DFT results

YIrSn (Pnma)
functional: r2SCAN
V/N: 21.2 Å³/atom

Na₂SnSi₂O₇ (No. 2)
functional: r2SCAN
V/N: 11.9 Å³/atom

FeNbSe₂ (No. 14)
functional: r²SCAN+rVV10
V/N: 20.3 Å³/atom

NbW₄Cr (No. 123)
functional: r2SCAN
V/N: 15.5 Å³/atom

WGe₂ (No. 62)
functional: r2SCAN
V/N: 15.7 Å³/atom

Cr3MnRh12 (P4/mmm)
functional: r2SCAN
V/N: 13.6 Å³/atom

Pb₂CeF₈ (No. 12)
functional: r²SCAN+rVV10
V/N: 14.2 Å³/atom

K₃PtO₂ (No. 58)
functional: r2SCAN
V/N: 22.1 Å³/atom

Sr₃PtZn₂ (No. 62)
functional: r2SCAN
V/N: 30.6 Å³/atom

V₃PdN (No. 221)
functional: r2SCAN
V/N: 12.3 Å³/atom

La₃Pd (No. 63)
functional: r2SCAN
V/N: 32.0 Å³/atom

Pt₅Zn (No. 12)
functional: r2SCAN
V/N: 15.0 Å³/atom

Remeika phase Pr₃Co₄Sn₁₃
functional: r2SCAN
V/N: 22.1 Å³/atom

Pd₆AuZn (No. 123)
functional: r2SCAN
V/N: 15.0 Å³/atom

Nb₃V₂W₂ (No. 12)
functional: r2SCAN
V/N: 16.1 Å³/atom

Cu5Zn (Amm2)
functional: r2SCAN
V/N: 11.8 Å³/atom

AuSb₂ (No. 164)
functional: r²SCAN+rVV10
V/N: 24.5 Å³/atom
expt.: AuSb2 (Fm-3m): volume = 24.57 Å³/atom (diffraction)

BaBr4 (P-1)
functional: r²SCAN+rVV10
V/N: 32.8 Å³/atom

LaTa₂Fe₃ (No. 123)
functional: r2SCAN
V/N: 16.6 Å³/atom

C3H4KN3O4 (C2/m)
functional: r²SCAN+rVV10
V/N: 10.1 Å³/atom
expt.: volume = 10.49 Å³/atom (150 K, diffraction)

CsTl₃(SeO₃)₂ (No. 147)
functional: r2SCAN
V/N: 21.5 Å³/atom

Pd₃Au₂Sn₂ (No. 12)
functional: r2SCAN
V/N: 17.5 Å³/atom

LaP₆N₁₂H₄ (No. 39)
functional: r2SCAN
V/N: 10.8 Å³/atom

Sn₄TeSe₂S (No. 10)
functional: r²SCAN+rVV10
V/N: 27.4 Å³/atom